Calculated properties

Formula; Space group; System; Theory; Remark; Result; observed
HfVSiGe; Pmm2, orthorhombic; under biaxial strain of +1.2% in the (001) plane; PBE; -; "density of states N(E) averaged over approximately E_F ± 0.2 eV 0.593 states/eV per atom; energy difference ΔE with respect to the unstrained lattice 2.425 meV/atom; average in-plane normal stress (+ tensile, − compressive) 2.357 GPa"; -
Cu2MgSnS4 (copper magnesium tin sulfide); P-3m1, trigonal; at p = 6 GPa; PBE; -; density of states N(E) averaged over approximately E_F ± 0.2 eV 0.468 states/eV per atom; -
2H-WSe2; P63/mmc; +2.4% biaxial strain in the (0001) plane; LDA; -; atomic volume 20 A^3/atom; unstrained WSe2 (P63/mmc): volume = 20.26 Å³/atom (diffraction)
In2BSb3; P-3m1; -; r2SCAN; -; density of states N(E) averaged over approximately E_F ± 0.2 eV 0.420 states/eV per atom; -
cubic diamond (carbon); -; under biaxial strain of -1.5% in the (001) plane; GW (G0W0@PBE); -; computed minimum direct energy gap 7.311 eV; unstrained C (diamond, Fd-3m): smallest direct gap = 7.3 eV
SnSiO3; -; sheet; PBEsol; -; computed E_g 3.7 eV; -
hafnium niobium carbide (HfNbC2); P4/mmm, tetragonal; (001) biaxial strain, ε_∥ = +4.5%, ε_⊥ = 0; PET-OMat-S (machine-learned potential); without LO-TO splitting; highest phonon wavenumber at q = 0 (without LO–TO splitting) 578 cm⁻¹; -
yttrium scandium aluminum nitride (YSc4AlN6); P4mm, tetragonal; -; PBE; -; computed E_g 0.0 eV; -
ZnSe (zinc selenide); P4/nmm, tetragonal; under biaxial strain of +3% in the (001) plane; r2SCAN+D3(BJ); without LO-TO splitting; highest phonon wavenumber at q = 0 (without LO–TO splitting) 230 cm⁻¹; unstrained ZnSe (zinc blende, F-43m): highest zone-centre phonon = 205 cm⁻¹ (powder, 300 K, Raman scattering)
lanthanum scandium niobium oxide (LaScNb2O8); C2, monoclinic; -; PBEsol; -; electron band mass 1.31 mₑ; -
lutetium osmium iron germanide (Lu4OsFe6Ge6); Im-3m, cubic; -; PBE; -; atomic volume 16 A^3/atom; -
indium gallium aluminum nitride (In2GaAlN4); I-4, tetragonal; -; SevenNet-0 (machine-learned potential); -; atomic volume 13 A^3/atom; -
titanium iron nitride (TiFe3N); Pm-3m, cubic; -; WC; -; net magnetization 0.3 μ_B/atom; -
beta-tin nitride; -; -; r2SCAN; -; electron band mass 0.11 mₑ; -
fluorite-type lanthanum dihydride; Fm-3m, cubic; -; r2SCAN; -; "density of states N(E) averaged over approximately E_F ± 0.2 eV 0.301 states/eV per atom; mean Fermi velocity ⟨v_F⟩ 5.378 10⁵ m/s"; -
GeSiN2O; Cc; -1% uniaxial strain along [010]; PBEsol; -; "a 9.168 angstrom; length of lattice vector b 5.589 angstrom; unit-cell parameter c 4.994 angstrom; volumetric mass density 3.757 g/cm³; mean nearest-neighbour (NN) spacing 1.698 angstrom; minimum first-shell coordination distance d_min of Ge 1.766 angstrom"; -